First-principles data

* Pb₂SeTe (space group P3m1): r2SCAN V/N 40 Å³/atom
* C₆Si₅Sn (space group P3m1), under uniaxial strain of -3% in the [11-20] direction: PBE theoretical band gap 0.3 eV
* Hf₂KLaO₆ (space group Amm2): LDA (remark: doubtful: it includes the strain energy of another functional's geometry) enthalpy of formation -3.7 eV/atom
* ZrFe6Ge6 (space group P6/mmm), spins ferromagnetic: PBE enthalpy of formation -0.3 eV/atom
* In2GaP3 (space group Imm2), -2.4% uniaxial strain along [001]: r2SCAN V/N 24 Å³/atom
* C₅Si₇ (space group P3m1): PBE+D3(BJ) N(E) within ~0.4 eV of E_F 0.179 states/eV per atom
* β-cristobalite O₂Si (space group I-42d), +0.5% biaxial strain parallel to (001): LDA V/N 15 Å³/atom; vs observed: unstrained O2Si (P3121): volume = 12.62 Å³/atom (diffraction)
* Cs₃CuS (space group P6₃/mmc): r2SCAN direction-averaged hole mass m_h (harmonic mean) 3.415 m_e
* AgTiCo6C2 (space group P4/mmm): MACE-MPA-0 (machine-learned potential) G_H 89.20 GPa, modulus of elasticity (Hill average) 232.9 GPa, C11 363.1 GPa, C12 112.8 GPa, C13 118.4 GPa, C33 370.2 GPa
* GaInSb₂ (space group P3m1), +1% biaxial strain parallel to (0001): PBE E(ε) − E(0) 1.856 meV/atom, avg. in-plane stress (+ = tension) 0.872 GPa
* Al₅InN₆ (space group P3m1), under 20 GPa: PBEsol a-axis length 3.082 angstrom, unit cell dimension c 15.00 angstrom, ρ 4.493 g cm⁻³, mean nearest-neighbour distance 1.855 angstrom, minimum first-shell coordination distance d_min of N 1.823 angstrom, maximum first-shell N–neighbour separation r_max 2.014 angstrom
* rock-salt LaS (space group Fm-3m): WC V/N 25 Å³/atom; vs observed: volume = 25.08 Å³/atom (diffraction)
* Al₂In₄P₃Sb₃ (space group Cm): r2SCAN V/N 28 Å³/atom
* Pb2BiVO6 (space group P4/mmm), at 3 GPa: HSE06 (remark: not the ground state) theoretical band gap 0.0 eV
* GeBi2Sb2Te7 (space group P-3m1): rev-vdW-DF2 (remark: doubtful: the gap is so narrow that the bands may be inverted) direction-averaged hole mass m_h (harmonic mean) 0.058 m_e
* Al₃Ga₂Sb₅ (space group Imm2), -2.25% (100) biaxial strain, out-of-plane dimension fixed: LDA direction-averaged hole mass m_h (harmonic mean) 0.141 m_e